DFT results

Calculations on the (0001) face of akimotoite (MgSiO$_3$) (thickness t = 18.3 Å) with HSE06@PBE yield a computed E$_g$ of 5.62 eV. Experiment gives bulk MgSiO3 (enstatite, Pbca) a band gap of 8.8 eV (300 K, normal-incidence specular reflectance).
With DFT-PBE, we obtain for a sheet of VReSeS3 (remark: doubtful) a CBM depth below vacuum of 4.17 eV.
With DFT-PBE, we obtain for the (11$\bar{2}$0) face of CoFe in P$\bar{6}$m2, hexagonal (thickness t = 7.5 Å) a net magnetic moment μ of 2.29 μ_B/atom.
Calculations on an atomically thin sheet of ordered GaTe$_{0.5}$Se$_{0.5}$ in P3m1, trigonal (4-layer slab) with GLLB-SC yield a computed lowest direct bandgap of 1.311 eV. Experimentally, GaTe0.5Se0.5 (alloy, monoclinic, C2/m) has a band gap of 1.8 eV (nanostructure, photoluminescence).
With DFT-PBE, we obtain for Li2MnCoAs2 in P-4m2 (remark: doubtful) a N(E) within ~0.2 eV of E$_F$ of 0.610 states/eV per atom, a spin polarisation of the electronic states near the Fermi level of -7.88 % and a max. atomic spin moment m$_s$ of 2.417 μ_B.
With rVV10, we obtain for the Bi$_{\mathrm{Te}}$ defect (next to 3 W) in ordered W$_{0.5}$Mo$_{0.5}$Te$_2$ in P$\bar{6}$m2, hexagonal (1 of 16 replaced) a computed largest gap near E$_F$ of 0.546 eV and a computed energy gap between occupied and unoccupied states of 0.000 eV.
With DFT-PBEsol, we obtain for the (010) face of RuNbO$_4$ in Cmmm, orthorhombic (thickness t = 9.9 Å) a vacuum work function of 4.98 eV.
Calculations on the V$_{\mathrm{Si}}^{0}$ defect (next to 3 C) in Si$_3$C in R$\bar{3}$m, rhombohedral (Si-rich environment, 32 atoms per supercell) with DFT-PBEsol yield a formation energy of 3.84 eV.
Calculations on the (11$\bar{2}$0) face of InAl$_2$N$_3$ in P3m1, trigonal (thickness t = 4.9 Å) with DFT-PBE yield a surface energy per unit area of 1.66 J/m^2.
With DFT-PBEsol, we obtain for the Cl$_{\mathrm{F}}$ defect in rhombohedral FeF$_3$ (1 of 24 replaced) (remark: not the ground state; doubtful: the moment doesn't fit the electron count, so bands are partly filled on this k-mesh) a net μ$_{spin}$ per cell of 39.82 μ_B and a max. atomic spin moment m$_s$ of 4.210 μ_B.
With PBEsol+D3, we obtain for the (001) face of LiAg in I4$_1$/amd, tetragonal (thickness t = 6.0 Å) (remark: doubtful: it includes the strain energy of another functional's geometry) a surface energy per unit area of 1.09 J/m^2.
With DFT-r2SCAN, we obtain for the Ga$_{\mathrm{Cu}}$ defect in CoRuCuAl in I$\bar{4}$m2, tetragonal (1 of 8 replaced) a N(E) within ~0.4 eV of E$_F$ of 0.599 states/eV per atom, a spin polarisation of the electronic states near the Fermi level of -24.86 %, a net μ$_{spin}$ per cell of 21.14 μ_B and a max. atomic spin moment m$_s$ of 1.840 μ_B.
Calculations on an atomically thin sheet of ordered In$_{0.5}$Ga$_{0.5}$S in R3m, rhombohedral (1-layer) with PBE0@PBE (remark: doubtful) yield a CBM depth below vacuum of 3.84 eV.
Calculations on Cu substituting for Mg (site 1 of 2) in Mg2CdSnO4 in Pm (1 in 8) with rev-vdW-DF2 yield a ΔE$_{sub}$ of 4.21 eV.
With DFT-PBEsol, we obtain for Mg3CdZn2O6 in Cm a ΔH$_{mix}$ relative to Mg$_2$ZnO$_3$ (C2/m) and Cd$_2$ZnO$_3$ (C2/m) of 45.25 meV per atom.
Calculations on C14 ZrAl$_2$ in P6$_3$/mmc, hexagonal with DFT-r2SCAN yield a cell parameter a of 5.275 angstrom and a c of 8.738 angstrom. Experimentally, ZrAl2 (P63/mmc) has a = 5.271, c = 8.758 Å (C14).
Calculations on a (11-20) film of ZnSiPAs (about 8 Å thick (on the ordered crystal's own axes), with Bi for the outermost As) with DFT-PBEsol yield a CBM depth below vacuum of 4.00 eV.
Calculations on IrO2 in P42/mnm with DFT-PBEsol yield an E$_{form}$ of -0.89 eV/atom. When it is measured, the formation enthalpy is -242 kJ/mol.
Calculations on the N$_{\mathrm{i}}^{0}$ defect in AlB2-type NbB$_2$ in P6/mmm, hexagonal (Nb-rich environment, 24 atoms per supercell) with AM05 (remark: doubtful: it includes the strain energy of another functional's geometry) yield a formation energy of 4.25 eV.
With DFT-PBE, we obtain for the (010) face of NbWMo in Fmm2, orthorhombic (thickness t = 9.0 Å) a N(E) within ~0.2 eV of E$_F$ of 0.716 states/eV per atom.
With DFT (LDA), we obtain for the (11$\bar{2}$0) face of RuCuAl$_4$ in R$\bar{3}$m, rhombohedral (thickness t = 4.0 Å) a surface energy per unit area of 1.61 J/m^2.
With vdW-DF-C09, we obtain for the (11$\bar{2}$0) face of CdSnP$_2$ in R3m, rhombohedral (thickness t = 6.2 Å) a vacuum work function of 5.05 eV.
Calculations on the Fe$_{\mathrm{Pt}}$ defect (12-fold site) in Pt$_5$HgP in P4/mmm, tetragonal (1 of 20 replaced) with DFT-PBEsol yield a ΔE$_{sub}$ of 0.52 eV.
Calculations on the (10$\bar{1}$0) face of CaMgS$_2$ in R$\bar{3}$m, rhombohedral (thickness t = 6.7 Å) with DFT (LDA) yield a surface energy per unit area of 1.25 J/m^2.
With PBE+D3(BJ), we obtain for MoW$_2$Se$_3$Te$_3$ in Cm, monoclinic a volume per atom of 21.9 Å^3/atom.
Calculations on the (11$\bar{2}$0) face of Ti$_4$InC$_2$Sb in P$\bar{6}$m2, hexagonal (thickness t = 4.8 Å) with DFT (LDA) yield a N(E) within ~0.2 eV of E$_F$ of 0.713 states/eV per atom.
Calculations on CdMgAl2Ga2O8 in Imm2 with DFT-PBEsol yield a mean bond length at the Al site for 6-fold coordination of 1.937 angstrom.
Calculations on the (010) face of TiPtSi$_2$ in Pmn2$_1$, orthorhombic (thickness t = 11.2 Å) with WC yield a N(E) within ~0.2 eV of E$_F$ of 0.755 states/eV per atom.
With PET-MAD-S 1.6 (machine-learned potential), we obtain for ordered Sc$_{0.75}$Al$_{0.25}$N in Pm$\bar{3}$m, cubic a volume per atom of 10.7 Å^3/atom.
With PBE+D3(BJ), we obtain for AuCuO$_4$F$_2$ in C2, monoclinic a bulk elastic modulus of 32 GPa.
Calculations on an atomically thin sheet of BN in Fmm2, orthorhombic (2-layer slab) with DFT-PBE yield an IP of 5.76 eV.
With MS2, we obtain for the Al$_{\mathrm{Ru}}^{0}$ defect in LaAlRu in Imma, orthorhombic ((001) biaxial strain ε = +2.25% (indexed on the ordered crystal's axes), 24 atoms per cell) a N(E) within ~0.4 eV of E$_F$ of 0.668 states/eV per atom.